{"formula": "K2CuVS4", "sg": "Fddd", "xc": "HSE06 hybrid DFT", "calculated minimum direct band gap [eV]": 2.51}
{"formula": "BaMgGe", "sg": "P4/nmm", "xc": "r2SCAN meta-GGA", "bulk modulus B0 [GPa]": 35}
{"formula": "K2CoBr4", "sg": "P21/m", "xc": "r2SCAN+U", "remark": "the magnetic order is undecided", "maximum local moment m_max [μ_B]": 2.60, "saturation magnetic polarisation Js [T]": 0.00, "energy by which FM order is favored over the best competing order [meV per magnetic atom]": 0.0}
{"formula": "YMoBO6", "sg": "P21", "xc": "r2SCAN+rVV10", "calculated minimum direct band gap [eV]": 3.38}
{"formula": "Ta3MoS2", "sg": "P4mm", "xc": "r2SCAN+rVV10", "ΔHf [eV per atom]": -0.67}
{"formula": "Sc2ZrS5", "sg": "C2/m", "xc": "HSE06 hybrid DFT", "calculated bandgap [eV]": 1.98}
{"formula": "MnFeNiPt2", "sg": "Cm", "xc": "r2SCAN meta-GGA", "theoretical density [g/cm3]": 13.58, "E_hull (compound itself excluded from the hull) [meV/atom]": 146, "atomization energy per atom [eV per atom]": 5.10, "N(EF) [per eV per atom]": 0.53}
{"formula": "Heusler Co2FeGe", "sg": "Fm-3m", "case": "transition: Curie", "lab value": "Curie temperature 1000 K", "xc": "PBE force theorem, Monte Carlo", "Curie temperature from the magnetic force theorem [K]": 875}
{"formula": "Sb2(NH3)NHCl12", "sg": "P1", "xc": "r2SCAN+D4", "magnetization M [μ_B/atom]": 0.00}
{"formula": "Rb3La2Sb3", "sg": "Pmmn", "xc": "r2SCAN+rVV10", "theoretical density [g/cm3]": 4.21, "E_hull (compound itself excluded from the hull) [meV/atom]": 180, "atomization energy per atom [eV per atom]": 3.25}
{"formula": "K2V3O8", "sg": "P4bm", "lab value": "ordered moment 0.72 μB (single crystal, for V, 1.6 K, single-crystal neutron diffraction)", "xc": "r2SCAN+U", "remark": "the magnetic order is undecided", "maximum local moment m_max [μ_B]": 0.66, "saturation magnetic polarisation Js [T]": 0.06, "energy by which FM order is favored over the best competing order [meV per magnetic atom]": 0.0}
{"formula": "Ta5GeC4", "sg": "R3m", "xc": "r2SCAN meta-GGA", "V/N [Å³/atom]": 12.3}
{"formula": "BaMgF4", "sg": "Cmc21", "xc": "PBE0", "ΔHf [eV per atom]": -3.88}
{"formula": "NaHF(BF4)", "sg": "Pc", "xc": "HSE06 hybrid DFT", "calculated bandgap [eV]": 10.13}
{"formula": "RbNbO3", "sg": "I4/m", "xc": "r2SCAN meta-GGA", "ΔHf [eV per atom]": -2.63}
{"formula": "LaFe2Sb2", "sg": "I4/mmm", "xc": "r2SCAN meta-GGA", "ΔHf [eV per atom]": -0.39}